{"compound": "monoclinic Fe2Ge3O8", "space_group": "C2/m", "system": "evaluated at temperature T = 600 K", "method": "r2SCAN+U", "lattice thermal conductivity along the a axis [W/mK]": 5.7, "b-direction phonon thermal conductivity kph [W/mK]": 6.4, "lattice thermal conductivity along [001] [W/mK]": 8.1}
{"compound": "trigonal molybdenum trichloride", "space_group": "P-31c", "system": "evaluated at temperature T = 300 K", "method": "r2SCAN+U+rVV10", "phononic part of the thermal conductivity [W/mK]": 3.4, "isotopically pure lattice thermal conductivity [W/mK]": 3.5, "lattice thermal conductivity at a crystallite size of 100 nm [W/mK]": 2.6, "lattice thermal diffusivity αL [mm²/s]": 2.2, "CV/V [MJ/(m³ K)]": 1.57, "heat-capacity-weighted mean anharmonic linewidth relative to frequency (%)": 1.2}
{"compound": "GdYV2O8", "space_group": "I-4m2", "system": "at 300 K", "method": "r²SCAN", "phononic part of the thermal conductivity [W/mK]": 7.8, "isotopically pure lattice thermal conductivity [W/mK]": 7.8, "lattice thermal conductivity at a crystallite size of 100 nm [W/mK]": 5.3, "lattice thermal diffusivity αL [mm²/s]": 3.4, "CV/V [MJ/(m³ K)]": 2.28, "heat-capacity-weighted mean anharmonic linewidth relative to frequency (%)": 2.0}
{"compound": "trigonal InCrTeO6", "space_group": "P-31c", "system": "evaluated at temperature T = 600 K", "method": "r2SCAN+U", "lattice thermal conductivity along the a axis [W/mK]": 8.6, "b-direction phonon thermal conductivity kph [W/mK]": 8.6, "lattice thermal conductivity along [001] [W/mK]": 6.8}
{"compound": "tetragonal Mg2B24C", "space_group": "P-4n2", "system": "evaluated at temperature T = 300 K", "method": "r²SCAN", "phononic part of the thermal conductivity [W/mK]": 12, "isotopically pure lattice thermal conductivity [W/mK]": 13, "lattice thermal conductivity at a crystallite size of 100 nm [W/mK]": 7.5, "lattice thermal diffusivity αL [mm²/s]": 4.7, "CV/V [MJ/(m³ K)]": 2.52, "heat-capacity-weighted mean anharmonic linewidth relative to frequency (%)": 0.53}
{"compound": "tetragonal tantalum molybdenum nitride TaMoN", "space_group": "P4/nmm", "system": "evaluated at temperature T = 600 K", "method": "r²SCAN", "remark": "metallic, and in good metals electrons carry most of the heat; by PBEsol + spin-orbit coupling, their part is 63 W/(m K) at 300 K; the lattice part leaves out scattering by electrons, so may be too high", "lattice thermal conductivity along the a axis [W/mK]": 24, "b-direction phonon thermal conductivity kph [W/mK]": 24, "lattice thermal conductivity along [001] [W/mK]": 9.2}
{"compound": "monoclinic CuZn(SO4)2", "space_group": "P2_1/c", "system": "evaluated at temperature T = 300 K", "method": "r²SCAN", "phononic part of the thermal conductivity [W/mK]": 2.5, "isotopically pure lattice thermal conductivity [W/mK]": 2.5, "lattice thermal conductivity at a crystallite size of 100 nm [W/mK]": 2.1, "lattice thermal diffusivity αL [mm²/s]": 1.1, "CV/V [MJ/(m³ K)]": 2.37, "heat-capacity-weighted mean anharmonic linewidth relative to frequency (%)": 2.7}
{"compound": "monoclinic SrCrP2O7", "space_group": "P2_1/c", "system": "evaluated at temperature T = 300 K", "method": "r2SCAN+U", "lattice thermal conductivity along the a axis [W/mK]": 2.3, "b-direction phonon thermal conductivity kph [W/mK]": 2.5, "lattice thermal conductivity along [001] [W/mK]": 2.5}
{"compound": "MgHf2O5", "space_group": "Cmcm", "system": "at 300 K", "method": "r²SCAN", "phononic part of the thermal conductivity [W/mK]": 11, "isotopically pure lattice thermal conductivity [W/mK]": 11, "lattice thermal conductivity at a crystallite size of 100 nm [W/mK]": 5.4, "lattice thermal diffusivity αL [mm²/s]": 4.7, "CV/V [MJ/(m³ K)]": 2.39, "heat-capacity-weighted mean anharmonic linewidth relative to frequency (%)": 2.3}
{"compound": "3R-MoTe2", "space_group": "R3m", "system": "at 300 K", "method": "r2SCAN+rVV10", "phononic part of the thermal conductivity [W/mK]": 18, "isotopically pure lattice thermal conductivity [W/mK]": 19, "lattice thermal conductivity at a crystallite size of 100 nm [W/mK]": 8.7, "lattice thermal diffusivity αL [mm²/s]": 12, "CV/V [MJ/(m³ K)]": 1.52, "heat-capacity-weighted mean anharmonic linewidth relative to frequency (%)": 0.41, "expt.": "MoTe2 (P63/mmc): thermal conductivity = 2.5 W/(m K) (single crystal, along c, 300 K, TDTR)"}
{"compound": "trigonal Sr3Se2S", "space_group": "P-3m1", "system": "evaluated at temperature T = 300 K", "method": "r2SCAN+rVV10", "phononic part of the thermal conductivity [W/mK]": 8.6, "isotopically pure lattice thermal conductivity [W/mK]": 8.8, "lattice thermal conductivity at a crystallite size of 100 nm [W/mK]": 5.7, "lattice thermal diffusivity αL [mm²/s]": 6.3, "CV/V [MJ/(m³ K)]": 1.36, "heat-capacity-weighted mean anharmonic linewidth relative to frequency (%)": 0.83}
{"compound": "triclinic Ba2Cu7(AsO4)6", "space_group": "P-1", "system": "evaluated at temperature T = 300 K", "method": "r²SCAN", "lattice thermal conductivity along the a axis [W/mK]": 2.2, "b-direction phonon thermal conductivity kph [W/mK]": 1.6, "lattice thermal conductivity along [001] [W/mK]": 1.9}
{"compound": "orthorhombic yttrium molybdenum nitride YMoN3", "space_group": "Ama2", "system": "evaluated at temperature T = 300 K", "method": "r²SCAN", "lattice thermal conductivity along the a axis [W/mK]": 8.5, "b-direction phonon thermal conductivity kph [W/mK]": 4.1, "lattice thermal conductivity along [001] [W/mK]": 3.8}
{"compound": "β-nickel oxalate", "system": "evaluated at temperature T = 300 K", "method": "r2SCAN+U", "phononic part of the thermal conductivity [W/mK]": 8.0, "isotopically pure lattice thermal conductivity [W/mK]": 8.1, "lattice thermal conductivity at a crystallite size of 100 nm [W/mK]": 5.9, "lattice thermal diffusivity αL [mm²/s]": 3.3, "CV/V [MJ/(m³ K)]": 2.47, "heat-capacity-weighted mean anharmonic linewidth relative to frequency (%)": 1.6}
{"compound": "monoclinic lithium rhodium sulfide LiRhS4", "space_group": "P2_1/c", "system": "evaluated at temperature T = 600 K", "method": "r²SCAN", "lattice thermal conductivity along the a axis [W/mK]": 6.3, "b-direction phonon thermal conductivity kph [W/mK]": 7.0, "lattice thermal conductivity along [001] [W/mK]": 7.3}
{"compound": "rhombohedral calcium hafnate", "space_group": "R-3", "system": "evaluated at temperature T = 600 K", "method": "r²SCAN", "lattice thermal conductivity along the a axis [W/mK]": 5.3, "b-direction phonon thermal conductivity kph [W/mK]": 5.3, "lattice thermal conductivity along [001] [W/mK]": 3.8}
{"compound": "trigonal NaLi2AcBi2 intermetallic", "space_group": "P-3m1", "system": "evaluated at temperature T = 300 K", "method": "r2SCAN+rVV10", "lattice thermal conductivity along the a axis [W/mK]": 4.7, "b-direction phonon thermal conductivity kph [W/mK]": 4.7, "lattice thermal conductivity along [001] [W/mK]": 3.3}
{"compound": "BaCaFeF7", "space_group": "P2/c", "system": "at 300 K", "method": "r2SCAN+U", "phononic part of the thermal conductivity [W/mK]": 0.96, "isotopically pure lattice thermal conductivity [W/mK]": 0.96, "lattice thermal conductivity at a crystallite size of 100 nm [W/mK]": 0.92, "lattice thermal diffusivity αL [mm²/s]": 0.38, "CV/V [MJ/(m³ K)]": 2.54, "heat-capacity-weighted mean anharmonic linewidth relative to frequency (%)": 6.6}
{"compound": "tetragonal SrMn2AsP", "space_group": "I4mm", "system": "evaluated at temperature T = 300 K", "method": "r²SCAN", "phononic part of the thermal conductivity [W/mK]": 3.8, "isotopically pure lattice thermal conductivity [W/mK]": 3.8, "lattice thermal conductivity at a crystallite size of 100 nm [W/mK]": 2.8, "lattice thermal diffusivity αL [mm²/s]": 2.0, "CV/V [MJ/(m³ K)]": 1.87, "heat-capacity-weighted mean anharmonic linewidth relative to frequency (%)": 1.4}
{"compound": "rhombohedral Mg2FeAsO6", "space_group": "R3", "system": "evaluated at temperature T = 300 K", "method": "r2SCAN+U", "phononic part of the thermal conductivity [W/mK]": 12, "isotopically pure lattice thermal conductivity [W/mK]": 12, "lattice thermal conductivity at a crystallite size of 100 nm [W/mK]": 7.5, "lattice thermal diffusivity αL [mm²/s]": 4.0, "CV/V [MJ/(m³ K)]": 3.06, "heat-capacity-weighted mean anharmonic linewidth relative to frequency (%)": 1.3}
{"compound": "monoclinic sodium strontium tantalum oxide Na3Sr2TaO6", "space_group": "C2/m", "system": "evaluated at temperature T = 300 K", "method": "r²SCAN", "lattice thermal conductivity along the a axis [W/mK]": 5.7, "b-direction phonon thermal conductivity kph [W/mK]": 4.7, "lattice thermal conductivity along [001] [W/mK]": 3.9}
{"compound": "orthorhombic potassium holmium copper selenide KHo2CuSe4", "space_group": "Cmcm", "system": "evaluated at temperature T = 600 K", "method": "r2SCAN+rVV10", "lattice thermal conductivity along the a axis [W/mK]": 1.6, "b-direction phonon thermal conductivity kph [W/mK]": 0.82, "lattice thermal conductivity along [001] [W/mK]": 0.91}
{"compound": "KAgZrSeS2", "space_group": "P21/m", "system": "at 300 K", "method": "r²SCAN", "phononic part of the thermal conductivity [W/mK]": 1.1, "isotopically pure lattice thermal conductivity [W/mK]": 1.1, "lattice thermal conductivity at a crystallite size of 100 nm [W/mK]": 0.87, "lattice thermal diffusivity αL [mm²/s]": 0.70, "CV/V [MJ/(m³ K)]": 1.60, "heat-capacity-weighted mean anharmonic linewidth relative to frequency (%)": 5.0}
{"compound": "monoclinic barium platinum phosphide BaPt2P3", "space_group": "P2_1/c", "system": "evaluated at temperature T = 600 K", "method": "r²SCAN", "phononic part of the thermal conductivity [W/mK]": 1.4, "isotopically pure lattice thermal conductivity [W/mK]": 1.4, "lattice thermal conductivity at a crystallite size of 100 nm [W/mK]": 1.1, "lattice thermal diffusivity αL [mm²/s]": 0.78, "CV/V [MJ/(m³ K)]": 1.77, "heat-capacity-weighted mean anharmonic linewidth relative to frequency (%)": 3.5}